DFT results

C2NbTa [No. 187], with the lattice vectors of TaNbN2 / PET-MAD-S 1.6 (machine-learned potential) (remark: without LO-TO splitting) / highest optical phonon frequency at Γ 637 cm^-1
LaP2Y [No. 123] / DFT-LDA (remark: without LO-TO splitting) / highest optical phonon frequency at Γ 293 cm^-1
barium aluminum tantalate [No. 225] / r²SCAN+rVV10 (remark: without LO-TO splitting) / highest optical phonon frequency at Γ 791 cm^-1
AsIn2P [No. 31] / DFT-LDA (remark: without LO-TO splitting) / highest optical phonon frequency at Γ 323 cm^-1
CuMg3O4 [No. 10] / SevenNet-0 (machine-learned potential) (remark: without LO-TO splitting) / highest optical phonon frequency at Γ 557 cm^-1
spinel silicon nitride, at 3 gigapascals / GGA-PBEsol (remark: without LO-TO splitting) / highest optical phonon frequency at Γ 967 cm^-1; vs experiment: Si3N4 (P63/m) at ambient pressure: highest zone-centre phonon = 1047 cm⁻¹ (Raman)
BSb, sheet / DFT-LDA (remark: without LO-TO splitting) / highest optical phonon frequency at Γ 731 cm^-1
Fe3Pd3Pt2 [No. 115] / EAM (force field) (remark: without LO-TO splitting) / highest optical phonon frequency at Γ 234 cm^-1